Simulation summary

crystal; space group; system; measured; theory; result
cubic InLi2Ni; F-43m; ε_biax = -1.2% in the (111) plane; -; SevenNet-0 (machine-learned potential); "energy relative to the unstrained cell 1.153 meV/atom; mean in-plane stress, positive in tension -0.985 GPa"
Li2TaNbO6; C2; -0.5% uniaxial strain along [001]; -; PBE; calculated smallest direct gap 3.777 eV
Si-I; -; -; volume 20.02 Å³/atom (diffraction); PBE; volume 20 Å³ per atom
rhombohedral Ba2HgIn2O6; R-3m; -; -; PBEsol; calculated smallest direct gap 0.286 eV
TaVC; P3m1; -; -; vdW-DF-C09; "density of states within about 0.2 eV of the Fermi level 0.375 states/eV per atom; mean Fermi velocity 2.686 10⁵ m/s"
TiVO4; I-4m2; at 8 GPa; -; PBE; net moment 0.2 μB per atom
hexagonal Cu2La; P6/mmm; P = 1.5 GPa; Cu2La (P6/mmm) at ambient pressure: volume 20.81 Å³/atom (diffraction); PBEsol; volume 19 Å³ per atom
GaInO3 II; -; under biaxial strain of +2% in the (0001) plane, other dimensions fixed; -; PBEsol; mean electron mass 0.17 electron masses